{"formula": "SnSTe", "sg": "I4_1md, No. 109", "case": "S(Sn) (q = 0), 24-atom cell", "xc": "r²SCAN", "mean outward shift of the defect site's first shell of neighbours [Å]": 0.097, "largest shift of a host atom [Å]": 0.341}
{"formula": "USbTe", "sg": "P4/nmm", "case": "neutral Sb-on-Te antisite, 24-atom cell", "xc": "BEEF-vdW", "density of states within about 0.4 eV of the Fermi level [states/eV per atom]": 1.495, "spin polarisation near the Fermi level [%]": 83.03, "net spin moment of the cell [μB]": 20.48, "largest spin moment on one atom [μB]": 2.577}
{"formula": "Sn2TiTe5Se", "sg": "Cm", "xc": "MACE-MPA-0 (machine-learned potential)", "remark": "doubtful: it includes the strain energy of another functional's geometry", "energy of mixing from Sn2TiSe6 and Sn2TiTe6 in the P-31m structure [meV/atom]": -0.870}
{"formula": "(110)-oriented Bi2SnHg surface", "sg": "Fm-3m, No. 225", "case": "13.5 Å film", "xc": "LDA", "remark": "doubtful: it includes the strain energy of another functional's geometry", "surface energy [J/m2]": 0.39}
{"formula": "ZrAu2K2Te4", "sg": "C222, No. 21", "xc": "r²SCAN", "bulk modulus [GPa]": 25}
{"formula": "D019 Ir3Mo", "case": "Fe(Mo), 1 in 6", "xc": "r²SCAN", "substitution energy [eV]": 0.67}
{"formula": "Fe4CoPtNi2", "sg": "Pmm2", "case": "Cu substituting for Fe (next to 4 Co, 4 Fe, 2 Ni and 2 Pt), 1 in 16", "xc": "MACE-MPA-0 (machine-learned potential)", "remark": "doubtful: it relaxed to a cell whose proportions differ from the given one's by over 8%", "substitution energy [eV]": 0.16}
{"formula": "Pt8Ba4As3P", "sg": "C222, No. 21", "xc": "OFR2", "formation energy [eV/atom]": -0.83}
{"formula": "Ba2Y2Ge2O", "sg": "I4/mmm", "case": "(100) surface, 11.6 Å film", "xc": "SevenNet-0 (machine-learned potential)", "surface energy [J/m2]": 0.62}
{"formula": "HgZnBeCdTe4", "sg": "I-4, No. 82", "xc": "SevenNet-l3i5 (machine-learned potential)", "shear modulus (Hill average) [GPa]": 16.34, "Young's modulus (Hill average) [GPa]": 43.34, "elastic constant C11 [GPa]": 55.71, "elastic constant C12 [GPa]": 34.80, "elastic constant C13 [GPa]": 35.16, "elastic constant C33 [GPa]": 53.47}
{"formula": "B19 IrW", "sg": "Pmma, No. 51", "xc": "r²SCAN", "volume [Å³/atom]": 14.9, "experiment": "volume = 14.78 Å³/atom (diffraction)"}
{"formula": "CoV3", "sg": "Pm-3n, No. 223", "case": "Hf(V), 1 in 24", "xc": "PBEsol", "density of states within about 0.4 eV of the Fermi level [states/eV per atom]": 1.006}